Simulation summary

monoclinic LiN3 (C2/m), magnesium dopant on a lithium site, 1-in-12 replacement
functional: DFT-r2SCAN
length of lattice vector a: 5.577 Å
length of lattice vector b: 3.271 Å
unit cell dimension c: 4.951 Å
⟨d⟩ from the doped site to its 6 NNs: 2.184 Å
ΔV_atom/V_atom: 0.956 %

tetragonal AlSb (P4_2/mnm)
functional: DFT-HSE06
calculated lowest direct band-gap energy E_dir: 1.577 eV
experiment: AlSb (F-43m): smallest direct gap 2.22 eV

tetragonal IrRh5S8 (I-4m2), neutral carbon interstitial, 28-atom supercell, referenced to the pure elements
functional: DFT-r2SCAN
remark: doubtful
ΔEf: 2.63 eV

rhombohedral As2Te3, gold dopant on a tellurium site (3-fold site), 1-in-21 replacement
functional: MS-PBEl
calculated energy gap between occupied and unoccupied states: 0.000 eV